Computed values

* monoclinic Ag₂TeBr₆ (C2/m, no. 12): HSE06 calculated smallest direct gap 2.74 eV
* K2PbF6 (P-31c): PBEsol net magnetic moment μ 0.00 μB per atom
* antifluorite dirubidium oxide (Fm-3m, no. 225): r2SCAN+rVV10 volume per atom 25.0 Å^3/atom; vs experimental value: volume = 25.52 Å³/atom (diffraction)
* tetragonal CsRbCl₂F₂ (I4mm, no. 107): r2SCAN volume per atom 26.9 Å^3/atom
* trigonal BaInGaH (P3m1, no. 156): r2SCAN formation energy -0.48 eV per atom
* KAuS2 (C2/m): HSE06 calculated smallest direct gap 2.21 eV
* trigonal SrGaSiH (P-3m1, no. 164): r2SCAN+D3 calculated band gap 0.50 eV
* tetragonal CaRuRhP₂ (P4/nmm, no. 129): r2SCAN crystal density 6.40 g/cm3, formation energy with respect to competing phases 33 meV atom⁻¹, atomization energy per atom 5.15 eV per atom, electronic density of states at the Fermi level N(E_F) 0.45 per eV per atom